PBEsol predicts that L12 Cu3Pd (space group Pm-3m) has a ρ of 10.09 g cm⁻³, a mean distance to the closest neighbouring atom of 2.585 angstrom, a length of lattice vector a of 3.656 angstrom, a mean separation ⟨d⟩ between palladium and its 12 closest neighbors of 2.585 angstrom and a mean separation ⟨d⟩ between copper and its 12 closest neighbors of 2.585 angstrom. When Cu3Pd (Pm-3m) is measured, a = 3.662 Å (α', ordered Cu3Au type). PBEsol gives TiWAl6 (space group P4/mmm, no. 123) a length of lattice vector a of 3.792 angstrom, a cell length c of 8.395 angstrom, a ρ of 5.416 g cm⁻³ and a mean distance to the closest neighbouring atom of 2.681 angstrom. PBEsol predicts that ordered Mg0.5Zn0.5O (space group P4/mmm, no. 123) has a G_VRH of 96.42 GPa, a VRH Young's modulus of 244.2 GPa, a highest phonon frequency at q = 0 for the cell used in the calculation of 498.6 cm^-1, an alloy formation enthalpy from the Fm-3m parent compounds MgO and ZnO of -8.211 meV per atom, a Hill-averaged Poisson ratio of 0.267 and an aggregate compressional wave velocity VP of 7.572 km/s. PBEsol gives gamma-MgAgSb a volume per atom of 23 Å³ per atom. Measurements on MgAgSb (I-4c2) find a volume of 22.27 Å³/atom (diffraction). PBE predicts that hexagonal close-packed Zr (+2% (0001) biaxial strain) has a mean density of states in a window of roughly ±0.2 eV centred on EF of 0.999 states/eV per atom, a mean magnitude of the group velocity on the Fermi surface of 2.907 10⁵ m/s, a ħω_p (directional average) of 3.946 eV, a bare in-plane plasma frequency ωp,ab of 3.912 eV, a Drude plasma energy ħω_p along the c axis of 4.014 eV and a directionally averaged resistivity–mean free path product of 14.23 10⁻¹⁶ Ω m². PBEsol predicts that ScAg4 (space group I4/m) has a mean density of states in a window of roughly ±0.2 eV centred on EF of 0.347 states/eV per atom, a G_VRH of 44.06 GPa, a VRH Young's modulus of 116.9 GPa, a stiffness matrix element C11 of 153.2 GPa, a stiffness matrix element C12 of 85.18 GPa and a stiffness matrix element C13 of 98.50 GPa. PET-OMAD-S (machine-learned potential) predicts that NiCuAl2 (space group R3m, no. 160) has a stiffness matrix element C44 of 30.24 GPa, a Hill-averaged Poisson ratio of 0.356, an aggregate compressional wave velocity VP of 5.497 km/s, a polycrystalline shear wave velocity of 2.603 km/s and an elastic-constant Debye temperature TD of 370.5 K. r²SCAN predicts that AlTiCN (space group R3m, no. 160) has a mean density of states in a window of roughly ±0.2 eV centred on EF of 0.031 states/eV per atom. rev-vdW-DF2 predicts that 2H-MoSSe (-1% (0001) biaxial strain) has a length of lattice vector a of 3.201 angstrom, a cell length c of 12.70 angstrom, a ρ of 6.099 g cm⁻³, a mean distance to the closest neighbouring atom of 2.449 angstrom, a shortest Se–X distance (X in the first shell) of 2.530 angstrom and a distance from Se to its farthest first-shell neighbor of 2.530 angstrom. LDA predicts that α-AlH3 has a calculated band-gap energy of 2.3 eV. As measured, it has an optical gap of 3.72 eV (powder, UV-vis diffuse reflectance absorption edge). LDA predicts that CuWMoAl (space group F-43m, no. 216) has a mean density of states in a window of roughly ±0.2 eV centred on EF of 0.550 states/eV per atom and a mean magnitude of the group velocity on the Fermi surface of 5.205 10⁵ m/s. PBEsol gives Sc2AlN3 (space group P-3m1, no. 164) a softest optical mode frequency at q = 0 (negative if unstable) of 185.7 cm^-1, an orientation-averaged phonon thermal conductivity at 300 K of 22.84 W/(m K), a lattice thermal conductivity κ⊥ (normal to c) at 300 K of 23.36 W/(m K), a phonon thermal conductivity along the c-axis at 300 K of 21.78 W/(m K) and a mean κ_lat of the monoisotopic crystal at T = 300 K of 22.84 W/(m K). PBEsol gives Al2BP3 (space group Imm2, no. 44) a volume per atom of 17 Å³ per atom. PET-OMAD-S (machine-learned potential) gives ordered Cd0.5Hg0.5Se0.5Te0.5 (space group R3m, no. 160) (remark: without LO-TO splitting) a highest phonon wavenumber at q = 0 (without LO–TO splitting) of 155 cm^-1. PBEsol gives Li2PtGa (space group F-43m) a mean density of states in a window of roughly ±0.2 eV centred on EF of 0.335 states/eV per atom, a mean magnitude of the group velocity on the Fermi surface of 8.752 10⁵ m/s, a G_VRH of 36.56 GPa, a VRH Young's modulus of 96.93 GPa, a stiffness matrix element C11 of 111.9 GPa and a stiffness matrix element C12 of 83.12 GPa. PBEsol predicts that chalcopyrite AgInSe2 has a stiffness matrix element C44 of 19.85 GPa, a Hill-averaged Poisson ratio of 0.378, an aggregate compressional wave velocity VP of 3.555 km/s, a polycrystalline shear wave velocity of 1.572 km/s and an elastic-constant Debye temperature TD of 175.4 K. When it is measured, the longitudinal speed of sound is 3.296 km/s (tetragonal chalcopyrite, ceramic, ultrasonic resonance interference), the transverse speed of sound is 1.515 km/s (tetragonal chalcopyrite, ceramic, ultrasonic resonance interference) and the Debye temperature is 138 K (chalcopyrite, single crystal).